1T-HfS2 (space group P-3m1), -2% uniaxial strain along [1-100] / PBE+D3(BJ) / m$_h$* (harmonic average over directions) 0.580 m_0 / strain-induced change in total energy 3.955 meV/atom / tension-positive uniaxial stress -2.855 GPa
paraelectric NbLiO$_3$ (space group R-3c), at 12 gigapascals / PBEsol / volume per atom 10 Å³/atom [experiment: NbLiO3 (R-3c) at ambient pressure: volume = 10.29 Å³/atom (diffraction)]
CuCoTi$_2$ (space group P4/mmm) / PBEsol / average DOS within approximately ±0.2 eV of the Fermi level 1.266 states/eV per atom / spin polarisation near the Fermi level 0.56 %
Pd$_2$CoSi$_6$ (space group I4/mmm) / PBEsol / average DOS within approximately ±0.2 eV of the Fermi level 0.221 states/eV per atom